DFT results

Task: estimate the optB86b-vdW result for CaMnRhP2 (I-4m2).
Answer: mean density of states in a window of roughly ±0.4 eV centred on EF 0.489 states/eV per atom

Task: estimate the hybrid DFT (HSE06) result for lithium gallium telluride (LiGaTe2) (P3m1) (using the LiAlTe2 cell parameters).
Answer: computed minimum direct band gap 0.996 eV
As measured, unstrained LiGaTe2 (I-42d) has a band gap of 2.41 eV.

Q: What does CAM-B3LYP give for stannite silver zinc tin sulfide (+1.5% biaxial strain parallel to (001), zero out-of-plane strain)?
A: The computed electronic band gap is 4.02 eV.

Task: estimate the DFT-LDA result for ordered In0.2Ga0.8As0.8Sb0.2 (R3m).
Answer: formation energy per atom -0.22 eV/atom

Q: What does DFT (PBEsol) give for IrPdSi (F-43m) (remark: without LO-TO splitting)?
A: The top zone-centre optical mode is 366 cm-1.

Q: What does DFT (r2SCAN) give for Zr3Mo (Immm)?
A: The cell volume per atom is 21.1 A^3/atom.

Task: estimate the hybrid DFT (HSE06) result for NiCo2Al3 (P4/mmm).
Answer: softest optical mode frequency at q = 0 (negative if unstable) 152.8 cm-1

Q: What does DFT (PBEsol) give for Ca2Pd2CoNiP4 (C222)?
A: The mean density of states in a window of roughly ±0.4 eV centred on EF is 0.535 states/eV per atom, the spin polarization near the Fermi level is -15.53 %, the isotropic shear modulus μ (Hill approximation) is 62.61 GPa, the E_Hill is 161.6 GPa, the Γ-point frequency of the computational cell's topmost phonon branch is 411.0 cm-1 and the highest spin moment of any atom is 0.788 μ_B.

Q: What does DFT (r2SCAN) give for LaScPt2Zn (I-4m2)?
A: The formation energy per atom is -1.08 eV/atom.

Task: estimate the DFT (r2SCAN) result for CaZnO2 (P-4m2).
Answer: theoretical density 4.406 g cm⁻³, mean distance to the closest neighbouring atom 2.067 Å, lattice parameter a 3.842 Å, lattice constant c 3.510 Å and ⟨d⟩ from the Ca site to its 4 NNs 2.258 Å

Task: estimate the DFT (r2SCAN) result for Cd4SnSe5 (I4/mmm) (using the Cd4SnS5 cell parameters).
Answer: softest optical mode frequency at q = 0 (negative if unstable) 34.57 cm-1

Task: estimate the rev-vdW-DF2 result for 2H-tungsten diselenide (P6_3/mmc).
Answer: computed minimum direct band gap 1.516 eV
Experimentally, WSe2 (P63/mmc) has a smallest direct gap of 1.62 eV (spectroscopic ellipsometry).

Q: What does r2SCAN+D3(BJ) give for zinc-blende magnesium selenide (F-43m) (+1.5% (001) biaxial strain)?
A: The energy difference ΔE with respect to the unstrained lattice is 1.579 meV per atom and the mean biaxial stress (tension positive) is 0.638 GPa.

Q: What does DFT (PBEsol) give for cobalt distannide (CoSn2) (I4/mcm)?
A: The cell volume per atom is 17.7 A^3/atom.
In the lab, it shows a volume of 18.42 Å³/atom (diffraction).

Task: estimate the revTPSS result for HgSc2Se4 (P-42m).
Answer: direction-averaged hole mass mh (harmonic mean) 1.352 m_0

Task: estimate the hybrid DFT (HSE06) result for ordered Mg0.2Hg0.8S0.8Se0.2 (R3m) (-1.6% (0001) biaxial strain).
Answer: cell volume per atom 25.5 A^3/atom

Task: estimate the DFT (PBEsol) result for SrSiAs2 (I-42d).
Answer: formation energy per atom -0.61 eV/atom

Task: estimate the DFT (r2SCAN) result for MgInAlO4 (R3m) (-1% uniaxial deformation along [0001]).
Answer: lattice parameter a 3.290 Å, lattice constant c 24.85 Å, theoretical density 4.920 g cm⁻³, mean distance to the closest neighbouring atom 1.932 Å, shortest O–neighbor distance in the first coordination shell 1.838 Å and maximum first-shell O–neighbour separation r_max 2.174 Å

Task: estimate the DFT-LDA result for Y6BiO12 (R-3) (-0.8% uniaxial deformation along [0001]).
Answer: mean density of states in a window of roughly ±0.4 eV centred on EF 0.576 states/eV per atom

Q: What does HSE06+BSE give for magnesium selenate (MgSeO4) (Pmn2_1)?
A: The exciton binding energy (lowest direct state) is 1.994 eV, the E_opt (first bright exciton) is 4.178 eV and the n(589 nm) with excitonic effects is 1.758.

Task: estimate the BEEF-vdW result for TaCoRh (C2/m) (-1% (001) biaxial strain).
Answer: computed electronic band gap 0.00 eV

Q: What does DFT (PBEsol) give for CdBe4S4Se (I-4m2)?
A: The cell volume per atom is 16.5 A^3/atom.

Task: estimate the MACE-MPA-0 (machine-learned potential) result for CaIrRhO6 (P312) (remark: without LO-TO splitting).
Answer: top zone-centre optical mode 596 cm-1

Q: What does hybrid DFT (HSE06) give for Ag3TaTe4 (P-43m)?
A: The computed electronic band gap is 1.96 eV.